{"compound": "SrMnOSe", "space_group": "P2₁/m", "method": "r²SCAN shifted to the HSE06 gap", "long-wavelength refractive index": 2.12, "high-frequency dielectric constant ε∞": 4.51, "refractive index at 589 nm": 2.23, "zero-frequency electronic birefringence Δn(0)": 0.112, "Δn at 589 nm": 0.145, "Abbe no.": 13}
{"compound": "Ce₄Y₂O₁₁", "space_group": "P4̄m2", "method": "r²SCAN shifted to the HSE06 gap", "long-wavelength refractive index": 2.24, "high-frequency dielectric constant ε∞": 5.02, "refractive index at 589 nm": 2.35, "zero-frequency electronic birefringence Δn(0)": 0.033, "Δn at 589 nm": 0.038, "Abbe no.": 15}
{"compound": "Mg₂ZnP₂", "space_group": "P3m1", "method": "r²SCAN shifted to the HSE06 gap", "long-wavelength refractive index": 3.02, "high-frequency dielectric constant ε∞": 9.10, "refractive index at 589 nm": 3.39, "zero-frequency electronic birefringence Δn(0)": 0.088, "Δn at 589 nm": 0.139, "absorption threshold for vertical transitions at α = 1 μm⁻¹ [eV]": 2.35}
{"compound": "C₉H₁₂Cl₂NO₄P", "space_group": "P1̄", "method": "r²SCAN+rVV10 shifted to the HSE06 gap", "long-wavelength refractive index": 1.79, "high-frequency dielectric constant ε∞": 3.19, "refractive index at 589 nm": 1.86, "zero-frequency electronic birefringence Δn(0)": 0.451, "Δn at 589 nm": 0.584, "Abbe no.": 11}
{"compound": "RbTlCoBr4", "space_group": "P21/m", "method": "r²SCAN+U+rVV10 shifted to the HSE06 gap", "long-wavelength refractive index": 1.87, "high-frequency dielectric constant ε∞": 3.51, "refractive index at 589 nm": 1.92, "zero-frequency electronic birefringence Δn(0)": 0.036, "Δn at 589 nm": 0.039, "Abbe no.": 24}
{"compound": "antimony pentachloride", "space_group": "P6₃/mmc", "method": "r²SCAN+rVV10 shifted to the HSE06 gap", "long-wavelength refractive index": 1.80, "high-frequency dielectric constant ε∞": 3.23, "refractive index at 589 nm": 1.85, "zero-frequency electronic birefringence Δn(0)": 0.059, "Δn at 589 nm": 0.071, "Abbe no.": 20}
{"compound": "bismuth(III) telluride", "space_group": "C2/m", "experiment": "Bi2Te3 (R-3m): refractive index 9.2 (single crystal, at 11000 nm, 118 K, infrared), electronic permittivity 50 (along c)", "method": "r²SCAN+rVV10 shifted to the HSE06 gap", "long-wavelength refractive index": 4.59, "high-frequency dielectric constant ε∞": 21.1, "refractive index at 589 nm": 5.99, "zero-frequency electronic birefringence Δn(0)": 0.243, "Δn at 589 nm": 2.651, "absorption threshold for vertical transitions at α = 1 μm⁻¹ [eV]": 1.21}
{"compound": "RbScTiBr₆", "space_group": "C2/c", "method": "r²SCAN+U+rVV10 shifted to the HSE06 gap", "long-wavelength refractive index": 1.82, "high-frequency dielectric constant ε∞": 3.30, "refractive index at 589 nm": 1.93, "zero-frequency electronic birefringence Δn(0)": 0.042, "Δn at 589 nm": 0.128, "absorption threshold for vertical transitions at α = 1 μm⁻¹ [eV]": 2.25}
{"compound": "La2CuInSe4", "space_group": "Cmcm", "method": "r²SCAN+rVV10 shifted to the HSE06 gap", "long-wavelength refractive index": 2.79, "high-frequency dielectric constant ε∞": 7.79, "refractive index at 589 nm": 3.10, "zero-frequency electronic birefringence Δn(0)": 0.024, "Δn at 589 nm": 0.139, "absorption threshold for vertical transitions at α = 1 μm⁻¹ [eV]": 1.65}
{"compound": "(NH4)2ReI6", "space_group": "P4/mnc", "method": "r²SCAN+rVV10 shifted to the HSE06 gap", "long-wavelength refractive index": 2.25, "high-frequency dielectric constant ε∞": 5.05, "refractive index at 589 nm": 2.59, "zero-frequency electronic birefringence Δn(0)": 0.041, "Δn at 589 nm": 0.139, "absorption threshold for vertical transitions at α = 1 μm⁻¹ [eV]": 2.25}
{"compound": "Rb₂PdF₆", "space_group": "P6₃mc", "method": "r²SCAN shifted to the HSE06 gap", "long-wavelength refractive index": 1.61, "high-frequency dielectric constant ε∞": 2.59, "refractive index at 589 nm": 1.63, "zero-frequency electronic birefringence Δn(0)": 0.012, "Δn at 589 nm": 0.012, "Abbe no.": 36}
{"compound": "Rb2VTe2S", "space_group": "P-1", "method": "r²SCAN+rVV10 shifted to the HSE06 gap", "long-wavelength refractive index": 2.29, "high-frequency dielectric constant ε∞": 5.23, "refractive index at 589 nm": 2.61, "zero-frequency electronic birefringence Δn(0)": 0.440, "Δn at 589 nm": 0.734, "absorption threshold for vertical transitions at α = 1 μm⁻¹ [eV]": 1.99}
{"compound": "RbHgRhCl₆", "space_group": "P312", "method": "r²SCAN+rVV10 shifted to the HSE06 gap", "long-wavelength refractive index": 1.86, "high-frequency dielectric constant ε∞": 3.46, "refractive index at 589 nm": 1.92, "zero-frequency electronic birefringence Δn(0)": 0.071, "Δn at 589 nm": 0.088, "Abbe no.": 20}
{"compound": "CsK(BF₄)₂", "space_group": "R3̄m", "method": "r²SCAN shifted to the HSE06 gap", "long-wavelength refractive index": 1.37, "high-frequency dielectric constant ε∞": 1.88, "refractive index at 589 nm": 1.38, "zero-frequency electronic birefringence Δn(0)": 0.000, "Δn at 589 nm": 0.000, "Abbe no.": 130}
{"compound": "TlOsO₃", "space_group": "R3̄", "method": "r²SCAN+rVV10 shifted to the HSE06 gap", "long-wavelength refractive index": 2.75, "high-frequency dielectric constant ε∞": 7.56, "refractive index at 589 nm": 3.75, "zero-frequency electronic birefringence Δn(0)": 0.469, "Δn at 589 nm": 1.221, "absorption threshold for vertical transitions at α = 1 μm⁻¹ [eV]": 2.04}
{"compound": "SrZnCoF₆", "space_group": "P3̄1c", "method": "r²SCAN+U shifted to the HSE06 gap", "long-wavelength refractive index": 1.47, "high-frequency dielectric constant ε∞": 2.16, "refractive index at 589 nm": 1.48, "zero-frequency electronic birefringence Δn(0)": 0.013, "Δn at 589 nm": 0.013, "Abbe no.": 82}
{"compound": "SrCaNBr", "space_group": "R3m", "method": "r²SCAN shifted to the HSE06 gap", "long-wavelength refractive index": 2.10, "high-frequency dielectric constant ε∞": 4.41, "refractive index at 589 nm": 2.20, "zero-frequency electronic birefringence Δn(0)": 0.025, "Δn at 589 nm": 0.026, "Abbe no.": 14}
{"compound": "Cs3InCl4", "space_group": "Cmcm", "method": "r²SCAN+rVV10 shifted to the HSE06 gap", "long-wavelength refractive index": 1.83, "high-frequency dielectric constant ε∞": 3.34, "refractive index at 589 nm": 1.88, "zero-frequency electronic birefringence Δn(0)": 0.034, "Δn at 589 nm": 0.039, "Abbe no.": 21}
{"compound": "Rb₄As₂Se₅", "space_group": "Cm", "method": "r²SCAN+rVV10 shifted to the HSE06 gap", "long-wavelength refractive index": 2.08, "high-frequency dielectric constant ε∞": 4.34, "refractive index at 589 nm": 2.24, "zero-frequency electronic birefringence Δn(0)": 0.205, "Δn at 589 nm": 0.282, "absorption threshold for vertical transitions at α = 1 μm⁻¹ [eV]": 2.64}
{"compound": "BaSrMgSi2O7", "space_group": "P21", "method": "r²SCAN shifted to the HSE06 gap", "long-wavelength refractive index": 1.65, "high-frequency dielectric constant ε∞": 2.71, "refractive index at 589 nm": 1.66, "zero-frequency electronic birefringence Δn(0)": 0.015, "Δn at 589 nm": 0.015, "Abbe no.": 65}
{"compound": "Rb₂Bi(ClO₄)₅", "space_group": "P1̄", "method": "r²SCAN shifted to the HSE06 gap", "long-wavelength refractive index": 1.63, "high-frequency dielectric constant ε∞": 2.66, "refractive index at 589 nm": 1.65, "zero-frequency electronic birefringence Δn(0)": 0.029, "Δn at 589 nm": 0.031, "Abbe no.": 54}
{"compound": "Cs₃RhCl₆", "space_group": "C2/m", "method": "r²SCAN+rVV10 shifted to the HSE06 gap", "long-wavelength refractive index": 1.76, "high-frequency dielectric constant ε∞": 3.09, "refractive index at 589 nm": 1.79, "zero-frequency electronic birefringence Δn(0)": 0.016, "Δn at 589 nm": 0.018, "Abbe no.": 27}
{"compound": "Ba2Hf3S8", "space_group": "C2/m", "method": "r²SCAN+rVV10 shifted to the HSE06 gap", "long-wavelength refractive index": 2.42, "high-frequency dielectric constant ε∞": 5.84, "refractive index at 589 nm": 2.60, "zero-frequency electronic birefringence Δn(0)": 0.093, "Δn at 589 nm": 0.155, "absorption threshold for vertical transitions at α = 1 μm⁻¹ [eV]": 2.80}
{"compound": "La₂FeSnO₆", "space_group": "R3̄", "method": "r²SCAN+U shifted to the HSE06 gap", "long-wavelength refractive index": 2.11, "high-frequency dielectric constant ε∞": 4.44, "refractive index at 589 nm": 2.16, "zero-frequency electronic birefringence Δn(0)": 0.048, "Δn at 589 nm": 0.044, "Abbe no.": 28}
{"compound": "Sr₂NbO₃N", "space_group": "Cmcm", "method": "r²SCAN shifted to the HSE06 gap", "long-wavelength refractive index": 2.33, "high-frequency dielectric constant ε∞": 5.45, "refractive index at 589 nm": 2.32, "zero-frequency electronic birefringence Δn(0)": 0.414, "Δn at 589 nm": 0.244, "absorption threshold for vertical transitions at α = 1 μm⁻¹ [eV]": 1.52}
{"compound": "CsLiSiP₂", "space_group": "C2/m", "method": "r²SCAN+rVV10 shifted to the HSE06 gap", "long-wavelength refractive index": 2.54, "high-frequency dielectric constant ε∞": 6.47, "refractive index at 589 nm": 2.68, "zero-frequency electronic birefringence Δn(0)": 0.194, "Δn at 589 nm": 0.162, "absorption threshold for vertical transitions at α = 1 μm⁻¹ [eV]": 1.46}
{"compound": "Hg₂SnS₂Br₂", "space_group": "P2₁/c", "method": "r²SCAN+rVV10 shifted to the HSE06 gap", "long-wavelength refractive index": 2.48, "high-frequency dielectric constant ε∞": 6.14, "refractive index at 589 nm": 2.66, "zero-frequency electronic birefringence Δn(0)": 0.071, "Δn at 589 nm": 0.088, "Abbe no.": 9.9}
{"compound": "HgIn₂SnI₄", "space_group": "C2/m", "method": "r²SCAN+rVV10 shifted to the HSE06 gap", "long-wavelength refractive index": 3.00, "high-frequency dielectric constant ε∞": 8.97, "refractive index at 589 nm": 3.74, "zero-frequency electronic birefringence Δn(0)": 0.363, "Δn at 589 nm": 0.955, "absorption threshold for vertical transitions at α = 1 μm⁻¹ [eV]": 1.57}
{"compound": "SrSO4", "space_group": "Cmcm", "experiment": "SrSO4 (celestine, Pnma): refractive index 1.622, size of the birefringence 0.009 (at 589 nm, gamma minus alpha)", "method": "r²SCAN shifted to the HSE06 gap", "long-wavelength refractive index": 1.59, "high-frequency dielectric constant ε∞": 2.52, "refractive index at 589 nm": 1.60, "zero-frequency electronic birefringence Δn(0)": 0.031, "Δn at 589 nm": 0.032, "Abbe no.": 83}
{"compound": "Fr₂AgSbCl₆", "space_group": "Fm3̄m", "method": "r²SCAN+rVV10 shifted to the HSE06 gap", "long-wavelength refractive index": 2.09, "high-frequency dielectric constant ε∞": 4.35, "refractive index at 589 nm": 2.23, "absorption threshold for vertical transitions at α = 1 μm⁻¹ [eV]": 3.27, "theoretical absorption onset relative to the band gap [eV]": 1.09, "absorption threshold for vertical transitions at α = 10 μm⁻¹ [eV]": 3.27}
{"compound": "Tl₂PbMo₂O₈", "space_group": "R3̄m", "method": "r²SCAN shifted to the HSE06 gap with spin–orbit coupling", "long-wavelength refractive index": 2.17, "high-frequency dielectric constant ε∞": 4.72, "refractive index at 589 nm": 2.25, "zero-frequency electronic birefringence Δn(0)": 0.012, "Δn at 589 nm": 0.029, "Abbe no.": 20}
{"compound": "KBe₂CrF₈", "space_group": "R3̄", "method": "r²SCAN+U shifted to the HSE06 gap", "long-wavelength refractive index": 1.41, "high-frequency dielectric constant ε∞": 2.00, "refractive index at 589 nm": 1.42, "zero-frequency electronic birefringence Δn(0)": 0.006, "Δn at 589 nm": 0.006, "Abbe no.": 86}